Calculated properties

Calculations on CaCdOSe (No. 186) with r2SCAN meta-GGA yield a cell volume per atom of 21.0 Å³ per atom.

Calculations on AsBi2Sb5Ti4 (No. 38) (biaxial ε∥ = +2.4%, (010) plane) with HSE06 hybrid DFT yield a cell volume per atom of 22.0 Å³ per atom.

Calculations on Al2CdTe4 (No. 111) with r2SCAN meta-GGA yield a cell volume per atom of 32.9 Å³ per atom.

Experiment gives NbN (Fm-3m) a volume of 10.50 Å³/atom (diffraction). Calculations on niobium nitride (No. 221) with r2SCAN+rVV10 yield a cell volume per atom of 12.9 Å³ per atom.

Calculations on Zn4Pt2InAl (P-6m2) with HSE06 hybrid DFT yield a cell volume per atom of 16.7 Å³ per atom.

With PET-OMAD-S+D3(BJ) (machine-learned potential), we obtain for aluminum monoselenide (No. 166) a cell volume per atom of 23.4 Å³ per atom.

With PET-MAD-S 1.6 (machine-learned potential), we obtain for GeSi5 (No. 156) (at a pressure of 0.5 GPa) a cell volume per atom of 20.4 Å³ per atom.

With DFT (PBEsol), we obtain for AsCs2Mg2Sb (No. 99) a cell volume per atom of 32.7 Å³ per atom.

Calculations on La3Te2S (C2/m) with MACE-MPA-0 (machine-learned potential) yield a cell volume per atom of 30.9 Å³ per atom.

Calculations on GaAlBP3 (P3m1) with MACE-MPA-0 (machine-learned potential) yield a cell volume per atom of 17.8 Å³ per atom.

Calculations on AsCs2F6Rb (No. 225) with SevenNet-l3i5 (machine-learned potential) yield a cell volume per atom of 22.1 Å³ per atom.

Calculations on BeGeHgSe4 (No. 82) with SevenNet-0 (machine-learned potential) yield a cell volume per atom of 25.2 Å³ per atom.

Calculations on In5PSb4 (R3m) (+3% biaxial strain in the (0001) plane) with BEEF-vdW yield a cell volume per atom of 36.8 Å³ per atom.

With DFT (PBEsol), we obtain for monoclinic AlNbO4 (C2/m) (-1.5% uniaxial strain along [010]) a cell volume per atom of 11.7 Å³ per atom.

Calculations on CoCu5 (P4/mmm) (+0.75% uniaxial strain along [001]) with MEAM (force field) yield a cell volume per atom of 11.8 Å³ per atom.

Calculations on As3Ga4InP2 (No. 160) (at a pressure of 4 GPa) with DFT (PBEsol) yield a cell volume per atom of 21.6 Å³ per atom.

Calculations on YHfGe (P4/nmm) with HSE06 hybrid DFT yield a cell volume per atom of 22.9 Å³ per atom.

With r2SCAN meta-GGA, we obtain for CSi2Sn3 (No. 8) a cell volume per atom of 22.6 Å³ per atom.

Calculations on C3V2W (No. 8) with r2SCAN+SOC yield a cell volume per atom of 9.6 Å³ per atom.

With r2SCAN meta-GGA, we obtain for CaGe2Ir2 (No. 139) a cell volume per atom of 17.9 Å³ per atom.

Calculations on AgPdZn3 (No. 15) with DFT (PBEsol) yield a cell volume per atom of 14.4 Å³ per atom.

With HSE06 hybrid DFT, we obtain for As4B3Sb (No. 115) a cell volume per atom of 17.0 Å³ per atom.

With r2SCAN meta-GGA, we obtain for Cu4Se5Te (No. 87) a cell volume per atom of 18.6 Å³ per atom.

With DFT-LDA, we obtain for B2Ga3NP4 (No. 160) a cell volume per atom of 14.5 Å³ per atom.

With DFT (PBEsol), we obtain for Sn6Si3Ge (R3m) (at 4.5 GPa) a cell volume per atom of 26.8 Å³ per atom.

Calculations on Ga2Na2SSe3 (No. 160) with r2SCAN+D3(BJ) yield a cell volume per atom of 25.1 Å³ per atom.

Calculations on GeMgPdSnSr (No. 20) with r2SCAN+rVV10 yield a cell volume per atom of 22.7 Å³ per atom.

When HfO2 (P21/c) is measured, the volume is 11.53 Å³/atom (diffraction). Calculations on hafnia (No. 29) with MACE-MPA-0 (machine-learned potential) yield a cell volume per atom of 11.2 Å³ per atom.

With MACE-MPA-0+D3(BJ) (machine-learned potential), we obtain for Ca2Al2Se5 (P-3m1) (+1.5% biaxial strain in the (0001) plane) a cell volume per atom of 26.3 Å³ per atom.

Calculations on In5P4Sb (No. 8) with HSE06 hybrid DFT yield a cell volume per atom of 27.3 Å³ per atom.

With MACE-MPA-0 (machine-learned potential), we obtain for CrHf2N3 (No. 71) (biaxial ε∥ = +1.5%, (001) plane) a cell volume per atom of 11.0 Å³ per atom.

Calculations on CGe3Sn4 (No. 115) with HSE06 hybrid DFT yield a cell volume per atom of 25.1 Å³ per atom.